Cd1 Ge4 Si1 Sr3 (Cm, #8) by DFT-PBEsol -> density of states N(E) averaged over approximately E<sub>F</sub> ± 0.4 eV 0.263 states/eV per atom
InGaZnO4 (R3m), (11-20) surface, 6.6 Å film by vdW-DF2 (remark: doubtful: it includes the strain energy of another functional's geometry) -> surface energy γ 1.09 J/m^2
hcp Ni (P63/mmc), (0001) surface, 6.0 Å film by MEAM (force field) -> surface energy γ 1.55 J/m^2; vs lab value: Ni (Fm-3m): mean surface energy = 2.28 J/m² (crystal-vapor)
Al1 Cu1 In1 (F-43m, #216), (110)-oriented surface, thickness t = 8.6 Å by DFT-PBE -> mean distance to the closest neighbouring atom 2.621 angstrom, film thickness (nucleus to nucleus) 7.080 angstrom, closest atom–atom distance 2.555 angstrom
Al2 Co1 Ru1 (P4/mmm, #123), (110)-oriented surface, thickness t = 6.2 Å by SevenNet-0 (machine-learned potential) -> surface energy γ 2.34 J/m^2
Hf1 O6 Pb2 Ti1 (I4mm, #107) by DFT-HSE06 -> calculated maximum bandgap in the neighbourhood of the Fermi energy 3.427 eV, calculated HOMO-LUMO energy gap ΔE<sub>HL</sub> 3.427 eV
As1 In6 P2 Sb3 (P31m, #157), (10-10)-oriented surface, thickness t = 6.7 Å by WC -> E<sub>vac</sub> − E<sub>CBM</sub> 4.20 eV
Al1 As3 Ga1 In1 (P1, #1) by DFT-PBEsol -> average nearest-neighbor distance around Al (CN = 4) 2.464 angstrom
Pb3 Sn1 Te4 (Pm-3m, #221) by SevenNet-l3i5 (machine-learned potential) -> volume 34.8 Å^3/atom
CSi5N8 (I-4), neutral Si vacancy (site 2 of 2), 56-atom cell by DFT-PBEsol -> total spin magnetic moment of the cell 4 Bohr magnetons, maximum site-projected spin moment 0.382 Bohr magnetons
Co1 Lu1 Se1 Te1 (P3m1, #156), (11-20)-oriented surface, thickness t = 3.7 Å by DFT (LDA) -> mean distance to the closest neighbouring atom 2.451 angstrom, film thickness (nucleus to nucleus) 2.885 angstrom, closest atom–atom distance 2.295 angstrom
Ge1 Te1, film with its surfaces parallel to the (11-20) planes, thickness ≈ 10 Å by PBE0@PBE -> calculated direct gap E<sub>g</sub>,dir 1.517 eV
ZrNi4As2 (P42/mnm), (001) surface, 9.3 Å film by PET-OMat-S (machine-learned potential) -> surface energy γ 1.60 J/m^2
Ni3 Pt1 (C2/m, #12), (110)-oriented surface, thickness t = 8.8 Å by DFT-r2SCAN -> magnetic moment 0.75 μB/atom
RuPtCoAl3 (P4mm), Au substituting for Ru, 1 in 4 by DFT-PBEsol (remark: doubtful) -> total spin magnetic moment of the cell 1.873 Bohr magnetons
Co1 Fe2 Rh1 (P4/mmm, #123), (110)-oriented surface, thickness t = 4.1 Å by PW91 -> density of states N(E) averaged over approximately E<sub>F</sub> ± 0.2 eV 0.692 states/eV per atom, spin polarisation of the electronic states near the Fermi level -53.76 %, maximum site-projected spin moment 3.071 Bohr magnetons
WMoN (P2/m), (110) surface, 7.4 Å film by DFT-PBE -> surface energy γ 2.25 J/m^2
O5 Ta2 (Cmmm, #65), (010)-oriented surface, thickness t = 13.0 Å by DFT-PBE -> E<sub>vac</sub> − E<sub>CBM</sub> 4.62 eV; vs lab value: O5 Ta2 (phase not stated): electron affinity = 3.3 eV
ilmenite-type MgGeO<sub>3</sub> (R-3, #148), (0001)-oriented surface, thickness t = 4.6 Å by HSE06@PBE -> calculated direct gap E<sub>g</sub>,dir 4.905 eV; vs lab value: bulk MgGeO3 (Pbca): optical gap = 5.68 eV (polycrystal, 295 K, diffuse reflectance)
Ir3Rh (C2/m), (010) surface, 6.8 Å film by DFT-PBEsol -> calculated electronic band gap 0.00 eV
Al1 Cd1 In1 O4 (R3m, #160) by DFT-r2SCAN -> calculated maximum bandgap in the neighbourhood of the Fermi energy 1.374 eV, calculated HOMO-LUMO energy gap ΔE<sub>HL</sub> 1.374 eV
LaAu (Pm-3m), (110) surface, 15.8 Å film by PET-MAD-S 1.6 (machine-learned potential) -> surface energy γ 0.77 J/m^2
BaSrTi2O6 (R3m), N substituting for O (5-fold site), 8.33% N by DFT-PBEsol -> unit-cell parameter a 5.587 angstrom, cell parameter along the c axis 13.71 angstrom, mean dopant-site bond length (CN = 2) 1.992 angstrom, atomic volume change ΔΩ/Ω<sub>0</sub> 0.607 %
Ge3 N1 P7 Sn3 (P-6, #174) by DFT-PBEsol -> volume 25.0 Å^3/atom